| formula | space group | system | theory | calculated band gap Eg [eV] | expt. |
|---|---|---|---|---|---|
| ordered Mg0.5Hg0.5S(010) surface | Pmc2_1, No. 26 | 14.0 Å slab | PBEsol | 1.45 | - |
| TiNiCuAl | F-43m, No. 216 | - | PBEsol+DMFT | 0.00 | - |
| monoclinic Cu2SiS3(010) surface | - | 5.5 Å slab | HSE06 | 0.53 | bulk Cu2SiS3 (Cc): band gap = 2.56 eV (powder) |
| ZnSeF | C2 | (100) surface, 17.0 Å film | r2SCAN+D3(BJ)-ATM | 1.57 | - |
| GeS2 | P2_1/c, No. 14 | - | r²SCAN | 2.67 | GeS2 (amorphous, glass): optical gap = 3.2 eV (approximate) |
| MgIn2As2(10-10) surface | P6_3/mmc, No. 194 | 10.5 Å slab | HSE12s | 0.00 | - |
| Ti3Co2Cu | P-3m1 | - | r²SCAN | 0.00 | - |
| LaCoN3 | P-1 | (100) surface, 16.2 Å film | HISS+SOC | 1.97 | - |